First-principles data

* Mg5CdS3Se3 (Pmm2): DFT-LDA ΔH_f -1.22 eV atom⁻¹
* CsNCO (R3m): MACE-MPA-0 (machine-learned potential) cell volume per atom 27.1 Å^3/atom
* Cu5Si (pentacopper silicide) (Cmmm): HSE calculated energy gap 0.00 eV
* Hf2ZrN2 (R3m): DFT-LDA electronic density of states near the Fermi level (within about 0.2 eV) 0.710 states/eV per atom
* Ni5AuSn6 (R-3): rev-vdW-DF2 cell volume per atom 18.1 Å^3/atom
* Ag2PdS2 (Cmc21): r2SCAN+rVV10 directionally averaged hole effective mass (harmonic mean) 0.716 mₑ
* Ca2AuZn3 (R-3m): GGA-PBEsol stiffness matrix element C33 111.8 GPa, stiffness matrix element C44 31.18 GPa, polarization-averaged intraband plasma energy 5.987 eV, in-plane Drude plasma frequency 6.070 eV, intraband plasma frequency ω_p (E ∥ c) 5.816 eV, directionally averaged resistivity–mean free path product 10.73 10⁻¹⁶ Ω m²
* Rb4PdPtH4 (Cmmm): optB88-vdW ΔH_f -0.34 eV atom⁻¹
* ordered Mg0.2Zn0.8S0.2Te0.8 (I-4): GGA-PBEsol static dielectric constant 10.7
* Hf2ZnGa5 (Cmmm): HSE ΔH_f -0.35 eV atom⁻¹
* Co5Pt (Cmmm): r²SCAN ρ 11.54 g/cc, average nearest-neighbor distance 2.495 Å, cell length a 3.608 Å, b-axis lattice constant 10.84 Å, lattice parameter c 3.607 Å, ⟨d_NN⟩ (Co site, 12-fold coordination) 2.547 Å
* NbAs (I41md), +2.4% biaxial strain in the (100) plane, other dimensions held: SOGGA11 (remark: without LO-TO splitting) maximum zone-center phonon frequency (no LO-TO splitting) 240 cm-1 [measured: NbAs (I41md): highest zone-centre phonon = 268 cm⁻¹ (at room temperature, by Raman spectroscopy, on a single crystal)]